crystal & space group & case & theory & remark & result & lab value \\
\hline
rhombohedral calcium hexafluorotitanate (CaTiF$_{6}$) & R$\bar{3}$ & In dopant on a Ti site (In$_\text{Ti}$), 1 in every 4 substituted & PBEsol & doubtful & net spin magnetisation per cell 0.996 μ_B & - \\
tetragonal UNi$_{2}$As$_{2}$ & P4/nmm & - & MACE-MPA-0 (machine-learned potential) & - & V/N 16.2 A^3/atom & - \\
tetragonal CaAuPb$_{2}$ & P4/nmm & - & HSE06 & - & calculated energy gap 0.00 eV & - \\
orthorhombic sodium iodate (NaIO$_{3}$) & Pnma & (100) face, slab thickness = 6.4 Å & HSE06 & - & conduction band minimum below the vacuum level 2.75 eV & - \\
trigonal BaIrGeO$_{6}$ & P312 & - & MACE-MPA-0 (machine-learned potential) & not the ground state & wavenumber of the lowest-lying optical phonon at the Brillouin zone centre (negative if imaginary) 76.38 cm-1 & - \\
trigonal Ba$_{3}$Fe$_{2}$BiO$_{9}$ & P$\bar{3}$m1 & - & r2SCAN & - & density of states within about 0.4 eV of the Fermi energy 0.128 states/eV per atom; spin polarization around the Fermi energy 29.09 %; largest local magnetic moment (spin contribution) 3.700 μ_B & - \\
orthorhombic LiRuO$_{3}$ & Pnma & (001) face, slab thickness = 7.5 Å & PBEsol & - & E$_{surf}$ 1.15 J m⁻² & - \\
tetragonal MgAg$_{2}$GeS$_{4}$ & I$\bar{4}$ & (100) face, slab thickness = 11.3 Å & HSE06 & - & mean nearest-neighbour (NN) spacing 2.297 Å; separation of the film's two opposite outermost atomic planes 11.79 Å; minimum nearest-neighbour distance 2.141 Å & - \\
monoclinic BaPdO$_{3}$ & C2/m & (100) face, slab thickness = 9.7 Å & HISS+SOC & - & conduction band minimum below the vacuum level 1.52 eV & - \\
calcite-type nickel(II) carbonate & - & - & r2SCAN & not the ground state & cell length a 4.598 Å; lattice parameter c 14.61 Å & a = 4.598, c = 14.723 Å (calcite type, 299 K, X-ray diffraction) \\
delta-Pd$_{2}$Al$_{3}$ & - & Li dopant on a Pd site (Li$_\text{Pd}$), 1 in every 18 substituted & PBEsol & - & density of states within about 0.4 eV of the Fermi energy 0.245 states/eV per atom & - \\
tetragonal LaYMg$_{5}$Cd & P4/mmm & - & PBEsol & - & formation energy from the elements -0.13 eV per atom & - \\
orthorhombic BaScAuTe$_{3}$ & Cmcm & - & HSE06 & - & calculated energy gap 0.81 eV & - \\
monoclinic Ga$_{3}$PAsSb & P2$_{1}$ & Sn dopant on a Sb site (Sn$_\text{Sb}$), 1 in every 8 substituted & PET-OMat-S+D3(BJ) (machine-learned potential) & - & substitutional energy 0.55 eV & - \\
monoclinic Ti$_{4}$Mo$_{3}$ & C2/m & (110) face, slab thickness = 8.0 Å & LDA & - & density of states within about 0.2 eV of the Fermi energy 1.270 states/eV per atom & - \\
monoclinic vanadia (V$_{2}$O$_{5}$) & Cc & neutral H in an interstitial position (H$_\text{i}$), supercell of 28 atoms & PBEsol & doubtful: the moment doesn't fit the electron count, so bands are partly filled on this k-mesh & calculated largest spacing between adjacent energy levels near the Fermi level 1.387 eV; calculated occupied-unoccupied gap 0.000 eV & undoped V2O5 (layered bulk V2O5, Pmmn): optical gap = 2.35 eV (optical measurement from earlier literature) \\
zinc blende aluminum nitride & - & Au dopant on an Al site (Au$_\text{Al}$), 1 in every 16 substituted & MS-B86bl & - & net spin magnetisation per cell 2 μ_B; largest local magnetic moment (spin contribution) 0.463 μ_B & - \\
Ba3RuFe2O9 & P-3m1 & - & r2SCAN & - & cell length a 5.640 Å; lattice parameter c 6.923 Å & - \\
MgAl2GeO6 & C2/c & - & r2SCAN & - & calculated largest spacing between adjacent energy levels near the Fermi level 3.551 eV; calculated occupied-unoccupied gap 3.551 eV & - \\
tetragonal Sr$_{2}$MgAl$_{7}$ & P$\bar{4}$m2 & Ge dopant on an Al site (Ge$_\text{Al}$) (site 3 of 5), 1 in every 28 substituted & r2SCAN & - & substitutional energy 0.05 eV & - \\
ZrCoSi & P4/nmm & - & MACE-MPA-0 (machine-learned potential) & - & G$_{VRH}$ 99.46 GPa; Hill-averaged Young's modulus 250.2 GPa; C$_{11}$ 294.0 GPa; C$_{12}$ 112.7 GPa; C$_{13}$ 122.9 GPa; C$_{33}$ 249.2 GPa & - \\
trigonal Zn$_{5}$HgTe$_{6}$ & P31m & - & PBEsol & - & V/N 28.9 A^3/atom & - \\
monoclinic Ag$_{8}$Ga$_{3}$ & C2/m & - & MACE-MPA-0 (machine-learned potential) & - & G$_{VRH}$ 13.22 GPa; Hill-averaged Young's modulus 37.33 GPa; maximum phonon frequency at Γ (simulation cell) 141.8 cm-1; ν$_{H}$ 0.412; v$_{L}$ (polycrystal) 3.102 km s⁻¹; transverse wave speed c$_{T}$ in a polycrystalline solid 1.198 km s⁻¹ & - \\
orthorhombic Mo$_{2}$RhNi & Pmmm & (110) face, slab thickness = 11.0 Å & HISS & doubtful: it includes the strain energy of another functional's geometry & E$_{surf}$ 2.88 J m⁻² & - \\
tetragonal Ba$_{2}$AgSbO$_{6}$ & I4/m & - & PBEsol & - & electron effective mass 1.94 m0 & - \\
orthorhombic Cs$_{3}$H$_{2}$F & Immm & (001) face, slab thickness = 19.6 Å & SCAN+rVV10 & - & ionization potential 3.18 eV & - \\
hexagonal TiIrGe & P$\bar{6}$2c & neutral Ir vacancy (V$_\text{Ir}$) (10-fold site), pure-element reservoirs, 36-atom supercell & TM & doubtful: it includes the strain energy of another functional's geometry & defect formation enthalpy ΔH$_{f}$ 2.68 eV & - \\
tetragonal Sr$_{2}$Zn$_{3}$SnGe$_{4}$ & P$\bar{4}$m2 & neutral Sr on the Zn site (Sr$_\text{Zn}$) (4-fold site), pure-element reservoirs, 30-atom supercell & HSE06 & doubtful: it includes the strain energy of another functional's geometry & defect formation enthalpy ΔH$_{f}$ 0.45 eV & - \\
Al6P2As3Sb & P3m1 & neutral P-on-As antisite (site 3 of 3), 48-atom cell, from the pure elements & MACE-MPA-0 (machine-learned potential) & - & defect formation enthalpy ΔH$_{f}$ -0.27 eV & - \\
orthorhombic Cu$_{6}$Ag$_{4}$ZnCd & Amm2 & - & r2SCAN & - & ρ$_{calc}$ 9.538 g/cc; mean nearest-neighbour (NN) spacing 2.649 Å; cell length a 7.274 Å; lattice parameter b 3.976 Å; lattice parameter c 11.93 Å; mean Zn–neighbor distance (12 nearest neighbors) 2.704 Å & - \\
VMo2 & Cmcm & (110) surface, 12.0 Å film & PET-MAD-S 1.6 (machine-learned potential) & - & E$_{surf}$ 3.46 J m⁻² & - \\
hexagonal Mn$_{7}$P$_{4}$ & P$\bar{6}$m2 & - & r2SCAN & - & formation energy from the elements -0.53 eV per atom & - \\